| compound | space group | system | method | result | experiment |
|---|---|---|---|---|---|
| Ca<sub>3</sub>Sc<sub>3</sub>ZnS<sub>8</sub> | No. 166 | P replacing S (PS) (6-fold site), on 1 of 16 sublattice sites | PET-OMAD-S (machine-learned potential) | substitution energy E<sub>sub</sub> 1.2 eV | - |
| WRu3 | I4/mmm | (100) surface, 5.7 Å film | MACE-MPA-0 (machine-learned potential) | surface energy 3.0 J/m^2 | - |
| Al<sub>3</sub>NiTe<sub>4</sub>Br<sub>4</sub> | No. 1 | - | HSE06+D3(BJ) | maximum spin magnetic moment on a single atom 1.232 Bohr magnetons | - |
| α-Sr2VO4 | I4/mmm | (001) surface, 6.3 Å film | r2SCAN | mean density of states in a window of roughly ±0.2 eV centred on E<sub>F</sub> 0.375 states/eV per atom; spin polarization P close to the Fermi level 96.65 %; maximum spin magnetic moment on a single atom 0.972 Bohr magnetons | - |
| Ti2CoCu | Fm-3m | Ni substituting for Cu, 1 in 8 | HSE06 | mean density of states in a window of roughly ±0.4 eV centred on E<sub>F</sub> 0.676 states/eV per atom | - |
| Ca<sub>3</sub>CuN<sub>2</sub>O | No. 123 | - | r2SCAN | mean density of states in a window of roughly ±0.4 eV centred on E<sub>F</sub> 0.447 states/eV per atom | - |
| NaLi<sub>2</sub>InF<sub>6</sub> | No. 146 | - | evGW0@PBEsol | calculated max. energy gap near E<sub>F</sub> 9.870 eV; calculated gap between the highest occupied and lowest unoccupied levels 9.870 eV | - |
| KHBrI | No. 6 | Cl replacing I (ClI), on 1 of 8 sublattice sites | evGW0@PBEsol | calculated max. energy gap near E<sub>F</sub> 6.297 eV; calculated gap between the highest occupied and lowest unoccupied levels 6.297 eV | - |
| YSi<sub>3</sub> | No. 139 | Sc replacing Y (ScY) (17-fold site), on 1 of 8 sublattice sites | r2SCAN | substitution energy E<sub>sub</sub> 0.5 eV | - |
| strontium yttrium oxide | No. 63 | - | SevenNet-0 (machine-learned potential) | atomic volume 15 Å3/atom | SrY2O4 (Pnma): volume 14.58 Å³/atom (diffraction) |
| PdNiCuSn | Pmmm | Ag substituting for Pd, 25% Ag | TASK | mean density of states in a window of roughly ±0.4 eV centred on E<sub>F</sub> 0.413 states/eV per atom | - |
| Hf<sub>2</sub>Ge | No. 140 | - | PBEsol | atomic volume 19 Å3/atom | - |